First-principles data

## CsSmGeSe₄ (space group P2₁2₁2₁, orthorhombic)
r²SCAN-L results
lattice parameter along the a axis: 6.796 Å
cell parameter along the b axis: 7.137 Å
length of lattice vector c: 18.475 Å
experiment: a = 6.707, b = 7.067, c = 18.334 Å (298 K, diffraction, on the paper's own axes)

## marcasite-type ruthenium diphosphide
GGA-PBEsol results
V/N: 14.3 Å³ per atom
experiment: volume 14.42 Å³/atom (diffraction)